Calculated properties

## B2FeO6Sn (R-3, No. 148)
HSE06 results
theoretical direct band gap: 3.09 eV
ρ: 4.92 g/cm^3
energy relative to the most stable decomposition products: -2 meV per atom

## BeMgTe2 (I-42d, No. 122)
HSE06 results
theoretical direct band gap: 2.87 eV

## Cu2HgSnTe2Se2 (Fmm2)
HSE06 results
theoretical direct band gap: 0.20 eV
theoretical energy gap including spin-orbit interaction: 0.05 eV

## Cu2GeTe3 (Cc, No. 9)
HSE06 results
theoretical direct band gap: 0.31 eV
theoretical energy gap including spin-orbit interaction: 0.00 eV

## FInO (Fddd, No. 70)
HSE06 results
theoretical direct band gap: 3.13 eV
ρ: 6.58 g/cm^3
energy relative to the most stable decomposition products: -9 meV per atom
measured: density = 6.6 g/cm³

## orthorhombic Bi2Se3
HSE06 results
theoretical direct band gap: 1.53 eV
theoretical energy gap including spin-orbit interaction: 0.99 eV
measured: Bi2Se3 (quintuple-layer structure, R-3m): band gap = 0.3 eV (ARPES); Bi2Se3 (tetradymite, R-3m): band gap = 0.27 eV (298 K)

## high carnegieite (AlNaO4Si)
HSE06 results
theoretical direct band gap: 6.41 eV

## Au2CdS3SeSn (Cm, No. 8)
HSE06 results
theoretical direct band gap: 1.28 eV

## Au2Ba5O8 (I4/mmm, No. 139)
HSE06 results
theoretical direct band gap: 2.85 eV
theoretical energy gap including spin-orbit interaction: 2.86 eV

## Mg2SSe (I-42d, No. 122)
HSE06 results
theoretical direct band gap: 4.00 eV
theoretical energy gap including spin-orbit interaction: 3.93 eV

## CdInSbTe (R3m, No. 160)
HSE06+D3 results
theoretical direct band gap: 1.00 eV
theoretical energy gap including spin-orbit interaction: 0.74 eV
ρ: 5.91 g/cm^3
energy relative to the most stable decomposition products: 21 meV per atom

## La3AgSiS7 (P63)
HSE06 results
theoretical direct band gap: 2.93 eV
theoretical energy gap including spin-orbit interaction: 2.77 eV

## C2F3LiN4Pr2 (C2/c, No. 15)
HSE06 results
remark: 4f levels left out
theoretical direct band gap: 5.09 eV
theoretical energy gap including spin-orbit interaction: 4.94 eV

## Zr6O11 (Pmm2)
HSE06 results
theoretical direct band gap: 1.67 eV

## scheelite-type BaMoO4 (I4_1/a, No. 88)
HSE06 results
theoretical direct band gap: 5.50 eV
theoretical energy gap including spin-orbit interaction: 5.49 eV
measured: optical gap = 4.5 eV (scheelite, powder, ball-milled 5 h at 500 rpm, crystallite size 24 nm, UV-Vis absorption), optical gap = 4.47 eV (scheelite, powder, ball-milled 30 min at 850 rpm, crystallite size 27 nm, UV-Vis absorption)

## Hg2Se4Sn (I-4, No. 82)
HSE06 results
theoretical direct band gap: 1.01 eV

## HgMgS2 (P-4m2, No. 115)
r2SCAN results
theoretical direct band gap: 1.52 eV

## B2BaO7Sb2 (P6_3/m, No. 176)
HSE06 results
theoretical direct band gap: 3.82 eV
theoretical energy gap including spin-orbit interaction: 3.78 eV

## double perovskite Ba2MgO6Te
HSE06 results
theoretical direct band gap: 3.99 eV

## S2Si (P2_1/c, No. 14)
HSE06 results
theoretical direct band gap: 4.29 eV

## HIO4Zn (Cc, No. 9)
HSE06 results
theoretical direct band gap: 5.21 eV

## AlCd2CuS4 (Cm, No. 8)
HSE06 results
theoretical direct band gap: 1.70 eV
theoretical energy gap including spin-orbit interaction: 1.66 eV
ρ: 4.01 g/cm^3
energy relative to the most stable decomposition products: 66 meV per atom

## KGaTe2 (I-42d)
HSE06 results
theoretical direct band gap: 2.14 eV
theoretical energy gap including spin-orbit interaction: 2.00 eV

## Sb3Te6Y (P2_1/m, No. 11)
r²SCAN+rVV10 results
theoretical direct band gap: 0.59 eV

## HRb3S2 (P2_1/c, No. 14)
HSE06 results
theoretical direct band gap: 2.66 eV
theoretical energy gap including spin-orbit interaction: 2.66 eV

## AlMo4Se8 (F-43m, No. 216)
HSE06 results
theoretical direct band gap: 0.90 eV

## Cu2O14Sr9Zn4 (C2/m, No. 12)
HSE06 results
theoretical direct band gap: 3.67 eV
ρ: 5.19 g/cm^3
energy relative to the most stable decomposition products: -12 meV per atom

## Li2O6TeZr (R3, No. 146)
HSE06 results
theoretical direct band gap: 5.27 eV
theoretical energy gap including spin-orbit interaction: 4.91 eV
measured: band gap = 4.08 eV

## Be2P4SiSn (I-4, No. 82)
HSE06 results
theoretical direct band gap: 1.89 eV

## O5Pb2W (C2/m, No. 12)
HSE06 results
theoretical direct band gap: 4.29 eV
theoretical energy gap including spin-orbit interaction: 3.88 eV
measured: optical gap = 3.9 eV (at an unstated temperature, by ultraviolet and visible reflectance, on a powder); O5Pb2W (C2/c): band gap = 3.4 eV (powder, UV/Vis reflectance edge)

## Sr5Nb4O15 (P-3c1)
HSE06 results
theoretical direct band gap: 4.50 eV
theoretical energy gap including spin-orbit interaction: 4.46 eV
ρ: 5.48 g/cm^3
energy relative to the most stable decomposition products: -5 meV per atom
measured: optical gap = 4.04 eV (at an unstated temperature, from the onset of diffuse reflectance, on a powder); Sr5Nb4O15 (phase not stated): density = 5.49 g/cm³ (from XRD lattice parameters)

## AsBe2Ge2P3 (C2, No. 5)
HSE06 results
theoretical direct band gap: 1.79 eV
theoretical energy gap including spin-orbit interaction: 1.42 eV